trigonal MgZn$_2$O$_3$ (space group P3m1), at 8 gigapascals / GW (G0W0 from PBE) / calculated band gap: 2.89 eV [expt.: MgZn2O3 (alloy, P63mc): band gap 3.99 eV (film, optical transmission)]
rhombohedral B$_6$N$_5$As (space group R32) / LDA / calculated band gap: 1.39 eV
tetragonal IrCoNiSi$_6$ (space group I4mm), +3% biaxial strain parallel to (001) / PW91 / calculated band gap: 0.00 eV
berndtite (SnS$_2$) (space group P$\bar{3}$m1), -1% [1$\bar{1}$00] uniaxial strain / HSE06 / calculated band gap: 1.86 eV [expt.: SnS2 (P-3m1): band gap 2.1 eV (n-type)]